DFT results

r2SCAN gives cubic double perovskite RuYBa2O6 an average volume per atom of 14.6 Å³/atom. In experiments on it, the volume is 14.50 Å³/atom (diffraction).
r²SCAN + SOC predicts that SrS3 [Aea2, orthorhombic] has a conductivity-to-relaxation-time ratio (undoped, a direction, 900 K) of 0.0021 ×10¹⁸ per Ω m s, a σb/τ (undoped, 900 K) of 0.0031 ×10¹⁸ per Ω m s and a conductivity-to-relaxation-time ratio (undoped, c direction, 900 K) of 0.0027 ×10¹⁸ per Ω m s.
r²SCAN+U predicts that BaCrAsO6 [P312] has a F_vib(50 K) of 72 meV atom⁻¹, a F_vib(100 K) of 70 meV atom⁻¹, a F_vib(200 K) of 61 meV atom⁻¹, a F_vib(298 K) of 45 meV atom⁻¹, a F_vib(600 K) of -40 meV atom⁻¹ and a F_vib(1000 K) of -206 meV atom⁻¹.
r2SCAN predicts that CaCu2S2 [P-3m1] has an electron-phonon contribution to the band gap temperature coefficient at room temperature (fixed lattice) of -0.09 meV/K, a zero-point vibrational correction to the bandgap without lattice expansion of -66 meV and an electron-phonon renormalization of the band gap at room temperature (fixed lattice) of -68 meV.